Simulation summary

With rVV10, we obtain for trigonal Bi2Se [P-3m1, #164] a density of states N(E) averaged over approximately E_F ± 0.4 eV of 0.546 states/eV per atom.

With PET-OMat-S (machine-learned potential), we obtain for hexagonal Ca3Ag3P2As [P-6, #174] a bulk modulus of 64 GPa.

Calculations on cubic Ta2MoHg [Fm-3m, #225] with r2SCAN+SOC yield an E_f of 0.24 eV atom⁻¹.

With PBE0@PBE, we obtain for YLuO3 [P63/mmc] (-3.6% uniaxial strain along [0001], other dimensions held) a computed VBM–CBM gap of 5.83 eV.

With PBEsol, we obtain for tetragonal ordered Zr0.25Ti0.75S2 [P-4m2, #115] an E_f of -1.24 eV atom⁻¹.

With MACE-MPA-0 (machine-learned potential), we obtain for KLiTa2O6 [Pmm2] an E_f of -2.81 eV atom⁻¹.

Calculations on InAlAsSb [R3m] with PBEsol yield a length of lattice vector a of 4.337 Å, a unit-cell parameter c of 21.13 Å, a theoretical density of 4.900 g/cm3 and an average nearest-neighbour interatomic distance of 2.556 Å.

With MACE-MPA-0 (machine-learned potential), we obtain for rock-salt tin antimonide (+0.5% uniaxial deformation along [001]) (remark: without LO-TO splitting) a top zone-centre optical mode of 57 cm-1.

With WC, we obtain for trigonal HfTiCN [P3m1, #156] a density of states N(E) averaged over approximately E_F ± 0.2 eV of 0.402 states/eV per atom and a mean carrier speed at the Fermi energy of 4.010 10⁵ m/s.

Calculations on cubic tantalum carbide (TaC) [Fm-3m, #225] (in the VC lattice) with MACE-MPA-0 (machine-learned potential) yield a longitudinal sound speed in the polycrystalline material of 8.281 km s⁻¹, a shear sound speed (polycrystalline) of 4.713 km s⁻¹ and a Θ_D (elastic) of 750.2 K. As measured, unstrained TaC (NaCl type, Fm-3m) has a Debye temperature of 572 K (from elastic constants).

Calculations on rutile TiO2 [P42/mnm] with MACE-MPA-0+D3(BJ) (machine-learned potential) yield a total-energy difference E − E_C2/m of -0.03 meV/atom.

With r²SCAN, we obtain for Na2CO3 [C2/m] an atomic volume of 11.2 Å^3/atom. When it is measured, the volume is 11.56 Å³/atom (295 K, diffraction).

With PBEsol+D3(BJ), we obtain for monoclinic magnesium metagermanate (MgGeO3) [Cm, #8] (remark: doubtful: the gap is so narrow that the bands may be crossed or inverted) a computed VBM–CBM gap of 0.14 eV. In experiments on MgGeO3 (Pbca), the optical gap is 5.68 eV (polycrystal, 295 K, diffuse reflectance).

Calculations on Ba2LaCu3O7 [Pmmm] (at 10 GPa) with vdW-DF2 yield a density of states N(E) averaged over approximately E_F ± 0.4 eV of 0.308 states/eV per atom.

Calculations on tetragonal Ca2RuSnO6 [P4/mmm, #123] (in the Pb2RuSnO6 lattice) with PBEsol yield a density of states N(E) averaged over approximately E_F ± 0.2 eV of 0.330 states/eV per atom.

Calculations on cubic Pt2MnO4 [Fd-3m, #227] with r²SCAN yield a net spin moment of 0.43 μB/atom.

Calculations on tetragonal In5Bi3 [I4/mcm, #140] (at a pressure of 4 GPa) with r²SCAN yield a density of states N(E) averaged over approximately E_F ± 0.4 eV of 0.425 states/eV per atom.

Calculations on L10 NiFe [P4/mmm, #123] (under biaxial strain of -4.5% in the (001) plane, other dimensions fixed) with EAM (force field) yield a minimum optical phonon frequency ω_min at the Γ point (imaginary modes negative) of 472.4 cm-1.

With HSE06, we obtain for Sc3AlN4 [Pm-3m] a computed VBM–CBM gap of 1.47 eV.

Calculations on Pb2OF5 [C2/m] (on the lattice of Sn2OF5) with LDA (remark: doubtful) yield a m_h* (harmonic average over directions) of 2.380 m₀.

With PBE, we obtain for orthorhombic CoPdNi2 [Pmm2, #25] (biaxial ε_∥ = -2.4%, (010) plane) a net spin moment of 0.86 μB/atom.

With PET-OMat-S+D3(BJ) (machine-learned potential), we obtain for monoclinic MgSn2O3 [P21/m, #11] (+2.4% uniaxial deformation along [010]) an elastic strain energy of 1.990 meV/atom and a uniaxial stress (tension positive) of 1.479 GPa.

With PBEsol, we obtain for cubic KTlCr2F6 [Fm-3m, #225] (under biaxial strain of +3% in the (001) plane, other dimensions fixed) an average nearest-neighbour interatomic distance of 2.275 Å, a shortest K–neighbor distance in the first coordination shell of 2.974 Å and a maximum first-shell bond length around potassium of 3.024 Å.

Calculations on GaAl4P4As [R3m] (at 8 GPa) with WC yield a computed E_g^dir of 2.073 eV.